B1 cesium iodide, +3% biaxial strain parallel to (001), zero out-of-plane strain
functional: PBEsol
lowest q = 0 optical phonon frequency ν_opt (minus sign if imaginary): 47.02 cm^-1

β-tellurium trioxide, +1.12% [0001]/[11-20] shear strain
functional: PBEsol
remark: without LO-TO splitting
highest Γ-point phonon frequency: 787 cm^-1

PbMnCl2I2, two-dimensional (2D) nanosheet
functional: revPBE
E_vac − E_VBM: 5.75 eV

RuCo2Cu [Imm2, No. 44], under uniaxial strain of -3% in the [010] direction
functional: SevenNet-0 (machine-learned potential)
strain energy: 5.647 meV/atom
uniaxial normal stress (compression negative): -5.215 GPa

CdCoF4 [Cmmm, No. 65]
functional: PET-OMat-S (machine-learned potential)
bulk modulus B0: 87 GPa

Hg3Sb [Fm-3m, No. 225]
functional: PBE
volume per atom: 26.2 Å³/atom

La4Se3 [R-3m, No. 166]
functional: PET-OMat-S (machine-learned potential)
c44: 26.46 GPa
ν_VRH: 0.313
longitudinal wave speed cL in a polycrystal: 3.553 km s⁻¹
polycrystalline shear wave velocity: 1.854 km s⁻¹
elastic Debye temperature θD: 196.2 K

Ti8Al4CN3 [P-3m1, No. 164]
functional: PBE
volume per atom: 13.4 Å³/atom

CoCuIn2 [P4/mmm, No. 123]
functional: SevenNet-l3i5 (machine-learned potential)
remark: not the ground state; doubtful: it relaxed to a cell whose proportions differ from the given one's by over 8%
c44: 25.64 GPa

ScInSi2O7 [C2/m, No. 12]
functional: PBEsol
electron effective mass m*: 0.49 m0

GeSi2C3 [P63mc, No. 186]
functional: PBEsol
harmonic mean of the directional hole effective masses: 0.587 m0

HfCoGa5 [P4/mmm], -0.5% biaxial strain in the (001) plane
functional: optB88-vdW
density of states N(E) averaged over approximately EF ± 0.2 eV: 0.384 states/eV per atom
strain energy: 0.537 meV/atom
mean in-plane stress σ∥ (positive = tensile): -1.033 GPa

V6GaAl5 [C2/m, No. 12]
functional: PET-OMAD-S (machine-learned potential)
remark: doubtful: it relaxed to a cell whose proportions differ from the given one's by over 8%
lowest q = 0 optical phonon frequency ν_opt (minus sign if imaginary): 124.8 cm^-1

ZnGeN2 [P21/c], +2% uniaxial strain along [100]
functional: PBE
longest Zn bond length in the first coordination shell: 2.127 Å
mean lateral strain ε_lat: -0.472 %

M'-yttrium tantalate, (001) plane strained biaxially by -1.2%
functional: PBEsol
harmonic mean of the directional hole effective masses: 1.820 m0
strain energy: 3.440 meV/atom
mean in-plane stress σ∥ (positive = tensile): -3.560 GPa

In3GaSb4 [P3m1, No. 156], (0001) plane strained biaxially by +3%
functional: PBEsol
relative change in the (0001) interplanar spacing: -1.440 %

LiAsSe2 [Cc, No. 9]
functional: PBE
volume per atom: 22.6 Å³/atom
observed: volume = 21.74 Å³/atom (100 K, diffraction)

FeTaO4 (iron(III) tantalate) [Cmmm, No. 65]
functional: PBEsol
remark: not the ground state
formation enthalpy: -2.12 eV atom⁻¹

HfN (hafnium mononitride) [P63/mmc, No. 194], (0001) plane strained biaxially by +0.5%
functional: PBEsol
DOS at the Fermi level: 0.270 states/eV per atom
strain energy: 0.962 meV/atom
mean in-plane stress σ∥ (positive = tensile): 3.202 GPa

WMoO6, two-dimensional (2D) nanosheet
functional: PBE+U
computed Eg (direct): 2.521 eV

InScN2 [P4/mmm]
functional: PBE
crystal density: 6.331 g/cm^3
mean nearest-neighbour distance: 2.300 Å
length of lattice vector a: 3.253 Å
lattice parameter c: 4.654 Å
⟨dNN⟩ (In site, 6-fold coordination): 2.309 Å

Cs2GeF6 [Fm-3m]
functional: PBE+D3
shear modulus (VRH average): 5.24 GPa
Young's modulus (Voigt–Reuss–Hill average): 14.15 GPa
c11: 23.30 GPa
c12: 12.07 GPa
c44: 5.00 GPa

Na16Eu6C [Im-3m, No. 229]
functional: PBE+U
formation enthalpy: 0.05 eV atom⁻¹

HfSe2 (hafnium diselenide) [I41/amd, No. 141]
functional: PBEsol
volume per atom: 25.2 Å³/atom

Se [P3121], +1.5% biaxial strain in the (0001) plane
functional: PBEsol+D3(BJ)
strain energy: 0.968 meV/atom
mean in-plane stress σ∥ (positive = tensile): 0.703 GPa

Cs2GeCl3I3 [R3m, No. 160], under uniaxial strain of +1.5% in the [0001] direction
functional: PET-OMAD-S (machine-learned potential)
volume per atom: 36.8 Å³/atom

B2 TiCu [Pm-3m]
functional: PBE
density of states N(E) averaged over approximately EF ± 0.2 eV: 0.918 states/eV per atom
⟨vF⟩: 2.802 10⁵ m/s
degree of spin polarisation around EF: -2.59 %
maximum atom-resolved spin moment: 0.427 μB

Ga4S3Se3 [P2/m, No. 10]
functional: PBE+D3(BJ)
volume per atom: 20.4 Å³/atom

ZrSSe [P21/m, No. 11]
functional: HSE06@PBE
computed bandgap: 1.17 eV
observed: ZrSSe (P-3m1): band gap = 1.46 eV (single crystal, n-type, approximate)

KScRu2O6 [I-42m, No. 121]
functional: PBEsol
formation enthalpy: -1.65 eV atom⁻¹

YLuAl2O6 [I-42m, No. 121]
functional: MACE-MPA-0 (machine-learned potential)
formation enthalpy: -3.42 eV atom⁻¹

TaSbO5 [Amm2, No. 38]
functional: HSE06
computed bandgap: 2.82 eV